According to r2SCAN, monoclinic Ca2 F8 Sn1 (C2/m) (under +0.75% shear between [010] and [001]) has a calculated energy band gap of 5.70 eV.
According to HSEsol, cubic B1 C4 Cu1 N4 (P-43m) (uniaxial strain ∥ [001]: -1.5%) has a calculated energy band gap of 4.85 eV.
According to revM11, Cd2Sc3InO8 (R-3m) (-1.2% biaxial strain in the (0001) plane) has a calculated energy band gap of 9.63 eV.
According to GFN1-xTB (tight binding), GeSi5C2 (Amm2) (at 1.5 GPa) has a calculated energy band gap of 0.00 eV.
According to HISS, cubic perovskite SrFeO3 has a calculated energy band gap of 0.00 eV. Experiment gives SrFeO3 (Pm-3m) a band gap of 0.0 eV (film, ellipsometry).
According to HSE06, SnTl2Se2O8 (R-3m) has a calculated energy band gap of 4.24 eV.
According to WC, rhombohedral Ga1 O2 V1 (R-3m) has a calculated energy band gap of 0.00 eV.
At the HSE06 level, tetragonal Ba2 Cr1 O5 S1 Sb1 (I4mm) shows a calculated energy band gap of 0.83 eV.